ZnSiP2 (C2, no. 5) by r2SCAN → mean atomic volume 18.9 Å³ per atom
Ba2Y2Ge2O (I4/mmm, no. 139) by PBEsol → mean atomic volume 26.6 Å³ per atom
Ti2V2C3 (C2/m, no. 12) by PBEsol → mean atomic volume 10.5 Å³ per atom
La3Au2As4 (C2/m, no. 12) by r2SCAN → mean atomic volume 25.1 Å³ per atom
Zr3GeO8 (P-43m, no. 215) by rigid-ion Morse (force field) → mean atomic volume 11.0 Å³ per atom [experiment: Zr3GeO8 (I-42m): volume = 10.91 Å³/atom (diffraction)]
BeCdSe2 (Pna21) by HSE06 → mean atomic volume 22.2 Å³ per atom
La3Ir7Rh2 (R-3m) by PBEsol → mean atomic volume 18.0 Å³ per atom
Li2PbO3 (C2/c, no. 15) by HSE06 → mean atomic volume 10.6 Å³ per atom